Simulation summary

formula  symmetry  case  theory  remark  result  experiment
scandium indium gallium oxide Sc$_2$InGaO$_6$  P$\bar{3}$m1, No. 164  (0001) biaxial strain, ε = -2%  SevenNet-0 (machine-learned potential)  -  energy relative to the unstrained cell 12.58 meV/atom; mean in-plane stress, positive in tension -8.243 GPa  -
Mg7SeSTe5  Cm, no. 8  -  WC  -  volume 30.8 Å³/atom  -
CoFe intermetallic  P$\bar{6}$m2, No. 187  uniaxial [0001] strain of -1%  DFT (LDA)  doubtful  volume 9.6 Å³/atom  unstrained CoFe (Pm-3m): volume 11.66 Å³/atom (diffraction)
tungsten boride WB$_4$  Immm, No. 71  in the unit cell of CrB$_4$  DFT-PBEsol  -  density of states within about 0.2 eV of the Fermi level 0.063 states/eV per atom  -